Computed values

MoCu₄Al₃ (No. 123)
functional: DFT (LDA)
formation energy per atom: -0.1 eV atom⁻¹

Ga₂AlNAs₂ (No. 119)
functional: DFT-PBEsol
K0: 91 GPa

Hf₂Ta₂Al₃ (No. 191)
functional: DFT (r2SCAN)
cell volume per atom: 18 A^3/atom

GaBNSb (No. 156), under biaxial strain of +2.4% in the (0001) plane
functional: DFT (r2SCAN)
room-temperature resistivity: 52 uOhm cm

Rb₂TaSBr₅ (No. 107)
functional: rev-vdW-DF2
formation energy per atom: -1.6 eV atom⁻¹

In₂CoSn (No. 194)
functional: DFT (r2SCAN)
remark: doubtful
formation energy per atom: 0.2 eV atom⁻¹

wurtzite CdTe (No. 186), under 8 GPa pressure
functional: DFT (r2SCAN)
change in cell volume: -13.27 %

Mn₂FeSn₃ (No. 65)
functional: DFT (r2SCAN)
remark: doubtful
K0: 52 GPa

half-Heusler YNiBi (F-43m), at 4 GPa
functional: DFT (r2SCAN)
harmonic average of the effective mass of holes over crystal directions: 0.190 mₑ
expt.: YNiBi (F-43m) at ambient pressure: hole mass 0.4 m_e (powder, 300 K, density-of-states mass from Seebeck and Hall data)

thiogallate-type CdAl₂Se₄
functional: hybrid DFT (HSE06)
calculated direct band gap: 3.079 eV
expt.: band gap 3.08 eV (13 K, optical energy gap)

CdGeN₂ (No. 119)
functional: DFT (LDA)
formation energy per atom: 0.7 eV atom⁻¹

VRe (No. 221)
functional: optB88-vdW
cell volume per atom: 14 A^3/atom

LaNi₂SbAs (No. 63)
functional: hybrid DFT (HSE06)
cell volume per atom: 19 A^3/atom

YBiS₂Se (No. 10)
functional: rev-vdW-DF2
Voigt–Reuss–Hill shear modulus: 19.85 GPa
aggregate Young's modulus Y (VRH): 50.08 GPa
Γ-point frequency of the computational cell's topmost phonon branch: 265.1 cm⁻¹
Poisson's ratio (Voigt–Reuss–Hill average): 0.261

Ca₆Se₃O₂ (No. 12), under biaxial strain of +0.5% in the (001) plane
functional: evGW@r2SCAN
calculated band gap: 1.7 eV

InGa₂Al₂As₅ (No. 160)
functional: DFT-PBEsol
cell volume per atom: 24 A^3/atom

ZrNbAs (I4/mmm)
functional: PET-OMAD-S (machine-learned potential)
frequency of the lowest Γ-point optical mode (negative values denote imaginary frequencies): 89.86 cm⁻¹

CoNiCuIn (No. 47)
functional: WC
electronic density of states near the Fermi level (within about 0.4 eV): 1.037 states/eV per atom
spin polarization near EF: -56.64 %
maximum site-projected spin moment: 1.173 μB

BiSbTe₂S (No. 10)
functional: HSE06+D3(BJ)
cell volume per atom: 29 A^3/atom

PbGe₂Br₆ (No. 12)
functional: r2SCAN+rVV10
cell parameter a: 17.26 Å
unit cell dimension b: 4.107 Å
lattice parameter c: 8.083 Å
D_calc: 4.895 g/cc
average nearest-neighbor distance: 2.823 Å
conventional unit-cell parameter β: 99.86 degrees

Ca₂MgAl₃ (No. 166)
functional: DFT (r2SCAN)
cell volume per atom: 23 A^3/atom

Hf₆CO₂ (No. 162)
functional: DFT (r2SCAN)
formation energy per atom: -1.5 eV atom⁻¹

MoIr (No. 123)
functional: PBEsol+SOC
frequency of the lowest Γ-point optical mode (negative values denote imaginary frequencies): 143.4 cm⁻¹

CdMg₄S₄Se (No. 119), under biaxial strain of -3% in the (110) plane
functional: hybrid DFT (HSE06)
calculated direct band gap: 3.605 eV

In₃SbTe₂ (No. 71), under 1 GPa pressure
functional: vdW-DF2
cell volume per atom: 34 A^3/atom

wurtzite MgSe (No. 186), under biaxial strain of -4.5% in the (101̄0) plane
functional: PET-OMat-S (machine-learned potential)
frequency of the lowest Γ-point optical mode (negative values denote imaginary frequencies): 52.41 cm⁻¹

Mo2CuAl (I4/mmm)
functional: LDA (VWN)
electronic density of states near the Fermi level (within about 0.2 eV): 0.556 states/eV per atom
Fermi-surface average of vF: 5.215 10⁵ m/s

MoPd₈ (No. 139)
functional: PET-OMat-S (machine-learned potential)
frequency of the lowest Γ-point optical mode (negative values denote imaginary frequencies): 113.3 cm⁻¹

Cd₅ZnSeS₃Te₂ (No. 8), under biaxial strain of -1% in the (010) plane
functional: r2SCAN+D4
cell volume per atom: 27 A^3/atom

Heusler MnPd₂In, under biaxial strain of +1.5% in the (001) plane
functional: DFT-PBEsol
electronic density of states near the Fermi level (within about 0.2 eV): 0.494 states/eV per atom
Fermi-surface average of vF: 6.731 10⁵ m/s
spin polarization near EF: -24.87 %
maximum site-projected spin moment: 3.963 μB
E_strain: 0.721 meV atom⁻¹
⟨σ∥⟩ (tension positive): 0.405 GPa
expt.: unstrained MnPd2In (Fm-3m): ordered moment 4.3 μB (for Mn, by neutron diffraction)

TiNbPd₄ (No. 47)
functional: TM
remark: doubtful: it includes the strain energy of another functional's geometry
formation energy per atom: -0.5 eV atom⁻¹

Fe₂CoPd (No. 65)
functional: DFT-PBEsol
remark: without LO-TO splitting
highest optical phonon frequency at Γ: 310 cm⁻¹